Calculated properties

Task: estimate the PET-OMat-S (machine-learned potential) result for monoclinic gadolinium pyrosilicate (C2/m) (remark: without LO-TO splitting).
Answer: highest phonon wavenumber at q = 0 (without LO–TO splitting) 1037 cm^-1

Q: What does DFT (PBEsol) give for rhombohedral manganese hexafluorotitanate (R$\bar{3}$) (on the lattice of MnNiF6) (remark: without LO-TO splitting)?
A: The highest phonon wavenumber at q = 0 (without LO–TO splitting) is 578 cm^-1.

Q: What does DFT (LDA) give for delafossite copper indium oxide (remark: without LO-TO splitting)?
A: The highest phonon wavenumber at q = 0 (without LO–TO splitting) is 684 cm^-1.
Measurements on CuInO2 (R-3m) find a highest zone-centre phonon of 678 cm⁻¹ (3-layer polytype, powder, Raman).

Q: What does SevenNet-l3i5 (machine-learned potential) give for cubic YScCuNi (F$\bar{4}$3m) (remark: without LO-TO splitting)?
A: The highest phonon wavenumber at q = 0 (without LO–TO splitting) is 204 cm^-1.

Q: What does DFT (PBEsol) give for tetragonal InAlAsBi (P$\bar{4}$m2) (remark: without LO-TO splitting)?
A: The highest phonon wavenumber at q = 0 (without LO–TO splitting) is 320 cm^-1.

Q: What does DFT (r2SCAN) give for orthorhombic VRh (Pmma) (remark: without LO-TO splitting)?
A: The highest phonon wavenumber at q = 0 (without LO–TO splitting) is 253 cm^-1.

Q: What does DFT (PBEsol) give for Ba4AsI5 (C2/m) (on the lattice of Pb4AsI5) (remark: without LO-TO splitting)?
A: The highest phonon wavenumber at q = 0 (without LO–TO splitting) is 162 cm^-1.

Task: estimate the PET-OMat-S (machine-learned potential) result for trigonal Pb$_{4}$Cd$_{2}$SeTe$_{5}$ (P3m1) (remark: without LO-TO splitting).
Answer: highest phonon wavenumber at q = 0 (without LO–TO splitting) 128 cm^-1

Q: What does DFT (LDA) give for tetragonal AgSc$_{2}$AsSe$_{2}$ (I$\bar{4}$m2) (remark: without LO-TO splitting)?
A: The highest phonon wavenumber at q = 0 (without LO–TO splitting) is 279 cm^-1.

Task: estimate the PET-OMat-S (machine-learned potential) result for trigonal Mg$_{2}$Pb$_{4}$Se$_{5}$Te (P3m1) (remark: without LO-TO splitting).
Answer: highest phonon wavenumber at q = 0 (without LO–TO splitting) 251 cm^-1

Q: What does DFT (r2SCAN) give for monoclinic Y$_{4}$Te$_{3}$SeS$_{3}$ (C2) (remark: without LO-TO splitting)?
A: The highest phonon wavenumber at q = 0 (without LO–TO splitting) is 312 cm^-1.

Task: estimate the DFT (PBEsol) result for monoclinic Sr$_{2}$PdPtSb$_{2}$ (Pc) (remark: without LO-TO splitting).
Answer: highest phonon wavenumber at q = 0 (without LO–TO splitting) 202 cm^-1

Q: What does hybrid DFT (HSE06) give for rhombohedral Cd$_{3}$HgTe$_{4}$ (R3m) (remark: without LO-TO splitting)?
A: The highest phonon wavenumber at q = 0 (without LO–TO splitting) is 155 cm^-1.

Task: estimate the hybrid DFT (HSE06) result for cubic Cd$_{6}$HfO$_{8}$ (Fm$\bar{3}$m) (remark: without LO-TO splitting).
Answer: highest phonon wavenumber at q = 0 (without LO–TO splitting) 610 cm^-1

Task: estimate the EAM (force field) result for monoclinic Ta$_{2}$AgPdAl$_{2}$ (C2/m) (remark: doubtful: it relaxed to a cell whose proportions differ from the given one's by over 8%; without LO-TO splitting).
Answer: highest phonon wavenumber at q = 0 (without LO–TO splitting) 424 cm^-1

Q: What does GFN1-xTB (tight binding) give for orthorhombic silicon carbide (Imm2) (at 10 GPa) (remark: without LO-TO splitting)?
A: The highest phonon wavenumber at q = 0 (without LO–TO splitting) is 877 cm^-1.
Experimentally, SiC (3C (zinc blende), F-43m) at ambient pressure has a highest zone-centre phonon of 797.5 cm⁻¹ (292 K, FTIR reflectance).

Q: What does DFT (PBEsol) give for tetragonal Al$_{3}$PAs$_{2}$ (I$\bar{4}$m2) (+1.6% biaxial strain in the (110) plane) (remark: without LO-TO splitting)?
A: The highest phonon wavenumber at q = 0 (without LO–TO splitting) is 418 cm^-1.

Task: estimate the SevenNet-l3i5 (machine-learned potential) result for CdBi4Sb4Se (R3m) (remark: without LO-TO splitting).
Answer: highest phonon wavenumber at q = 0 (without LO–TO splitting) 178 cm^-1

Task: estimate the DFT (LDA) result for tetragonal Ti$_{2}$FeH$_{2}$ (I4/mmm) (remark: without LO-TO splitting).
Answer: highest phonon wavenumber at q = 0 (without LO–TO splitting) 1327 cm^-1

Q: What does hybrid DFT (HSE06) give for cubic Rb$_{2}$CaMgF$_{6}$ (Fm$\bar{3}$m) (at 1.5 GPa) (remark: without LO-TO splitting)?
A: The highest phonon wavenumber at q = 0 (without LO–TO splitting) is 483 cm^-1.

Q: What does MACE-MPA-0 (machine-learned potential) give for orthorhombic HfTaNbC$_{2}$ (Imm2) (+2% biaxial strain in the (001) plane) (remark: without LO-TO splitting)?
A: The highest phonon wavenumber at q = 0 (without LO–TO splitting) is 627 cm^-1.

Task: estimate the DFT (r2SCAN) result for SrMgZn2F8 (Cmmm) (+2.4% biaxial strain in the (001) plane) (remark: without LO-TO splitting).
Answer: highest phonon wavenumber at q = 0 (without LO–TO splitting) 481 cm^-1

Q: What does DFT (r2SCAN) give for Si5Ge3Sn2 (R3m) (at 2 GPa) (remark: without LO-TO splitting)?
A: The highest phonon wavenumber at q = 0 (without LO–TO splitting) is 491 cm^-1.

Q: What does DFT (PBEsol) give for RaAuSeF (P4/nmm) (-1% biaxial strain in the (110) plane) (remark: without LO-TO splitting)?
A: The highest phonon wavenumber at q = 0 (without LO–TO splitting) is 245 cm^-1.

Task: estimate the DFT (PBEsol) result for orthorhombic Zn$_{4}$SeTe$_{3}$ (Pmm2) (remark: without LO-TO splitting).
Answer: highest phonon wavenumber at q = 0 (without LO–TO splitting) 207 cm^-1

Q: What does SevenNet-l3i5+D3(BJ) (machine-learned potential) give for NaLuRuH6 (F-43m) (remark: without LO-TO splitting)?
A: The highest phonon wavenumber at q = 0 (without LO–TO splitting) is 1927 cm^-1.

Task: estimate the HISS result for ZrV4W (F-43m) (at 6 GPa) (remark: without LO-TO splitting).
Answer: highest phonon wavenumber at q = 0 (without LO–TO splitting) 324 cm^-1

Task: estimate the PET-MAD-S 1.6 (machine-learned potential) result for tetragonal In$_{4}$As$_{2}$PSb (I$\bar{4}$) (+2% biaxial strain in the (001) plane, other dimensions held) (remark: without LO-TO splitting).
Answer: highest phonon wavenumber at q = 0 (without LO–TO splitting) 275 cm^-1

Task: estimate the DFT (PBEsol) result for WCo2Ni (P4/mmm) (on the lattice of TiCo2Ni) (remark: without LO-TO splitting).
Answer: highest phonon wavenumber at q = 0 (without LO–TO splitting) 268 cm^-1

Q: What does DFT (LDA) give for MgAl2Se4 (R-3m) (remark: without LO-TO splitting)?
A: The highest phonon wavenumber at q = 0 (without LO–TO splitting) is 477 cm^-1.

Task: estimate the PET-MAD-S 1.6 (machine-learned potential) result for tetragonal Rb$_{2}$Mg$_{2}$AsSb (P4mm) (remark: without LO-TO splitting).
Answer: highest phonon wavenumber at q = 0 (without LO–TO splitting) 271 cm^-1

Task: estimate the DFT (r2SCAN) result for monoclinic Sn$_{2}$Ge$_{2}$S$_{3}$Se (Cm) (+1% biaxial strain in the (001) plane) (remark: doubtful: it relaxed to a cell whose proportions differ from the given one's by over 8%; without LO-TO splitting).
Answer: highest phonon wavenumber at q = 0 (without LO–TO splitting) 255 cm^-1